First-principles data

| formula | space group | case | method | remark | cell volume per atom [Å³/atom] | measured |
|---|---|---|---|---|---|---|
| TaMo5 | Cmmm | -1% biaxial strain in the (001) plane | EAM (force field) | - | 16 | - |
| hexagonal close-packed Pd | - | - | SevenNet-l3i5 (machine-learned potential) | - | 16 | Pd (Fm-3m): volume = 14.71 Å³/atom (diffraction) |
| Mn<sub>2</sub>SnV | Fm-3m, cubic | - | GGA-PBEsol | - | 13 | - |
| LiNbO3 | C2/m | +0.8% uniaxial strain along [010] | PET-OMat-S (machine-learned potential) | - | 13 | unstrained LiNbO3 (R3c): volume = 10.62 Å³/atom (293 K, diffraction) |
| CrMo<sub>2</sub>N<sub>4</sub>Ta | P3m1, trigonal | at 3 GPa | r²SCAN | doubtful | 10 | - |
| Ba<sub>2</sub>O<sub>6</sub>SnTi | P4/mmm, tetragonal | +1.2% biaxial strain in the (001) plane | rigid-ion Morse (force field) | - | 14 | - |
| F<sub>2</sub>HP | P2<sub>1</sub>2<sub>1</sub>2<sub>1</sub>, orthorhombic | - | rev-vdW-DF2 | - | 13 | - |
| InSb-I | - | +1.6% uniaxial strain along [111] | LDA | - | 34 | unstrained InSb (F-43m): volume = 33.98 Å³/atom (diffraction) |
| MoS<sub>2</sub>Se<sub>2</sub>W | P-6m2, hexagonal | - | PBE+D3(BJ) | - | 19 | - |
| BeCPbTe | I2<sub>1</sub>2<sub>1</sub>2<sub>1</sub>, orthorhombic | - | GGA-PBEsol | - | 23 | - |
| SSeSn<sub>2</sub> | Amm2, orthorhombic | - | LDA | - | 24 | - |
| Ni<sub>2</sub>Sc | Fd-3m, cubic | - | r²SCAN | - | 13 | volume = 13.84 Å³/atom (diffraction) |
| Tl2SbBi | P-4m2 | - | SevenNet-l3i5 (machine-learned potential) | - | 42 | - |
| SnReS2Se2 | Cm | - | rVV10 | - | 23 | - |
| InPbTe | R-3m, rhombohedral | - | LDA | - | 35 | - |
| Te | P4/mmm | - | PBE+D3(BJ) | - | 31 | Te (P3221): volume = 33.77 Å³/atom (diffraction) |
| Li<sub>2</sub>Se<sub>4</sub>SnZn | I-4, tetragonal | - | optB88-vdW | - | 25 | Li2Se4SnZn (Pc): volume = 24.45 Å³/atom (296 K, diffraction) |
| HfZrSe4 | P21/m | -3% uniaxial strain along [100] | SevenNet-l3i5 (machine-learned potential) | - | 23 | - |
| FeLiO<sub>2</sub> | C2/m, monoclinic | - | GGA-PBEsol | - | 8 | - |
| CaSi2 | Fm-3m | - | GGA-PBEsol | - | 23 | CaSi2 (P-3m1): volume = 22.25 Å³/atom (diffraction) |
| MoReS<sub>2</sub>Se<sub>2</sub> | Pm, monoclinic | -1.2% biaxial strain in the (001) plane | PBE+D3(BJ) | - | 18 | - |
| AlAsGaP | Pmc2<sub>1</sub>, orthorhombic | at 2 GPa | PBE+D3 | - | 21 | - |
| Al<sub>2</sub>NP | P3m1, trigonal | -2.25% biaxial strain in the (10-10) plane | LDA | - | 14 | - |
| wurtzite CdS | - | - | r²SCAN | - | 25 | volume = 25.12 Å³/atom (diffraction) |